Calculated properties

Compound, Space group, Case, Method, Remark, Theoretical electronic band gap [eV], measured
HfZrSnS6, P312, -, HSE12s, -, 1.22, -
trigonal AlLiCs2F6, P-3m1, same cell size and shape as Cs2LiRhF6, HSE06 hybrid DFT, -, 9.12, -
FeTaF6, Fm-3m, -2% uniaxial strain along [001], r2SCAN meta-GGA, -, 0.00, -
trigonal GaIn2ScN4, P3m1, -, TPSSh, -, 1.47, -
orthorhombic Pd5NiTa4, Cmmm, -, HSE12, -, 0.00, -
hexagonal Ti3La, P-6m2, -, HSEsol, -, 0.00, -
rhombohedral Ni3Pt2, R-3m, -, HISS, -, 0.00, -
orthorhombic NiIrW2, Pmm2, -3% strain applied along the [100] axis, HSE12s, -, 0.00, -
cubic SnC7, P-43m, -, HSE06 hybrid DFT, -, 2.47, -
monoclinic Si4Ge3Sn, Pm, -, r²SCAN-L, doubtful: the gap is so narrow that the bands may be crossed or inverted, 0.04, -
zircon-type scandium vanadate, -, -, SG4, -, 2.60, "optical gap 3.49 eV (77 K, lowest band of the luminescence excitation spectrum)"
rhombohedral Pb2Cd2SeTe3, R3m, same cell size and shape as Cd2Hg2SeTe3, PBEsol0+SOC, -, 1.33, -
monoclinic TaZrS4, Cm, -, HSE06+D3(BJ), -, 0.00, -
monoclinic Pt2NbSe4Te2, C2/m, same cell size and shape as VPt2Se4Te2, HSE06 hybrid DFT, -, 0.00, -
orthorhombic AlGaYAs3, C2221, -, HSE06 hybrid DFT, -, 1.73, -
tetragonal Pt2CaSiGe, I4mm, -, HSE06 hybrid DFT, -, 0.00, -
tetragonal SnZn2SiAs4, I-42m, -, HISS, -, 1.09, -
tetragonal CuTi4, I4/mmm, -, HSE06 hybrid DFT, -, 0.00, -
rhombohedral GaIn3N4, R3m, -, LAK, -, 0.47, -
tetragonal Ba2NaSbO, P4/mmm, -, ωB97X, -, 4.37, -
trigonal Pt3SeS5, P3m1, -, r²SCAN+D3(BJ), -, 0.57, -
trigonal Pb2Cd4SSe5, P3m1, same cell size and shape as Cd4Hg2SSe5, HSE06 hybrid DFT, -, 1.26, -
monoclinic HfK2Cl2I4, C2/m, "+2.4% strain along [001], no Poisson relaxation", GW (G0W0@r²SCAN), -, 4.41, -
cubic IrAsTe, P213, same cell size and shape as IrSbTe, DFT-LDA, -, 0.76, -
orthorhombic Zr4N, Cmmm, -, LDA (VWN), -, 0.00, -
Li2B, R-3m, -, HSE06 hybrid DFT, -, 0.00, -
KLiO, F-43m, on the lattice of LiAgO, DFT-LDA, -, 3.49, -
trigonal InLiRbCsH6, P3m1, +1.6% (0001) biaxial strain, HSE06 hybrid DFT, -, 2.54, -
orthorhombic Ni2V3Nb, Fmm2, -, HSE06 hybrid DFT, -, 0.00, -
tetragonal Ti4ScHf3Sb4, I4mm, -, DFT (PBEsol), -, 0.00, -
Al2PAs, R3m, +2.25% biaxial strain in the (0001) plane, HSE06 hybrid DFT, -, 2.07, -
tetragonal Hg5S2SeTe2, I-4m2, -, r2SCAN meta-GGA, -, 0.00, -